MgS in P6$_{3}$mc, no. 186 by r2SCAN+D4 -> m$_{e}$* 0.28 mₑ
FeAl$_{2}$F$_{9}$ in P$\bar{3}$m1, no. 164, ε$_{biax}$ = -2% in the (0001) plane by GGA-PBE -> strain along the (0001) plane normal 2.144 %
rhombohedral ordered Cs0.5Na0.5Cl in R-3m, -1.5% biaxial strain in the (0001) plane by PW91 -> calculated direct band gap 4.662 eV
rutile-type ZrO$_{2}$ by GGA-PBEsol -> calculated direct band gap 3.609 eV [lab value: ZrO2 (monoclinic, P21/c): smallest direct gap = 5.3 eV (electron energy loss spectroscopy)]
Bi$_{2}$S$_{3}$ in Pnma, no. 62, cell parameters taken from Bi$_{2}$Se$_{3}$ by HSE03 -> calculated direct band gap 1.870 eV
GeSe, atomically thin sheet, ε$_{xx}$ = +3%, other strain components zero, x ∥ shortest lattice vector by HSE -> calculated direct band gap 1.399 eV
wurtzite BAs, ε$_{biax}$ = +2.4% in the (0001) plane by GFN1-xTB (tight binding) -> calculated direct band gap 2.404 eV [lab value: unstrained BAs (F-43m): smallest direct gap = 4.12 eV (298 K, ellipsometry)]
TaBGe2 in P3m1 by GGA-PBEsol (remark: without LO-TO splitting) -> ω$_{max}$(Γ) 555 cm-1
In$_{3}$PAs$_{2}$ in P3m1, no. 156, under uniaxial strain of +1% in the [0001] direction by PET-OMat-S (machine-learned potential) -> lowest optical phonon frequency at Γ (imaginary shown as negative) 40.50 cm-1
Zn$_{2}$SnGeO$_{6}$ in R3, no. 146, ε$_{biax}$ = +0.75% in the (0001) plane by HSE06@PBE -> calculated bandgap 3.57 eV
In$_{2}$GaAlP$_{4}$ in R3m, no. 160 by mBJ -> harmonic average of the effective mass of holes over crystal directions 0.341 mₑ
AlB$_{4}$P$_{5}$ in Cm, no. 8 by HSE06@PBE -> calculated direct band gap 1.357 eV
AgAu$_{7}$ in Fm$\bar{3}$m, no. 225 by r²SCAN -> mean atomic volume 17.5 A^3/atom
WVN$_{2}$ in P3m1, no. 156, shear strain of +1.8% between the [1$\bar{1}$00] and [11$\bar{2}$0] directions by r²SCAN -> average DOS within approximately ±0.2 eV of the Fermi level 0.626 states/eV per atom, E$_{strained}$ − E$_{unstrained}$ 0.858 meV/atom, σ$_{shear}$ 1.323 GPa
Cd$_{3}$ZnS$_{2}$Se$_{2}$ in Cmm2, no. 35 by PET-OMat-S (machine-learned potential) -> E$_{form}$ -0.65 eV per atom
cubic ZrN by GGA-PBE -> average DOS within approximately ±0.2 eV of the Fermi level 0.341 states/eV per atom, mean Fermi velocity ⟨v$_{F}$⟩ 10.00 10⁵ m/s
KFe$_{2}$Sb$_{2}$ in I4/mmm, no. 139 by MACE-MPA-0 (machine-learned potential) -> E$_{form}$ -0.05 eV per atom
NaLiFe$_{2}$O$_{4}$ in Imma, no. 74 by r²SCAN -> net spin moment 0.00 μB per atom
PbS in P6$_{3}$mc, no. 186 by HSE -> calculated bandgap 0.58 eV [lab value: PbS (Fm-3m): band gap = 0.4 eV (bulk)]
rock-salt SrTe in Fm-3m, -1.5% biaxial strain in the (001) plane by GGA-PBEsol (remark: without LO-TO splitting) -> ω$_{max}$(Γ) 132 cm-1
LuSi$_{2}$NbO$_{8}$ in I$\bar{4}$m2, no. 119, ε$_{biax}$ = +3% in the (001) plane by GGA-PBEsol -> mean biaxial stress (tension positive) 9.950 GPa
Ga3Al2N5 in I-4m2 by HSE -> calculated bandgap 3.90 eV [lab value: Al0.4Ga0.6N (alloy, wurtzite, P63mc): band gap = 4.22 eV (film, 295 K, optical transmission)]
Be$_{12}$Ta in I4/mmm, no. 139, ε$_{biax}$ = +3% in the (100) plane by CHGNet 0.3.0 (machine-learned potential) -> E$_{strained}$ − E$_{unstrained}$ 8.406 meV/atom, mean biaxial stress (tension positive) 5.062 GPa
Ba2NbSnO6 in P4/mmm by GGA-PBEsol -> E$_{form}$ -2.63 eV per atom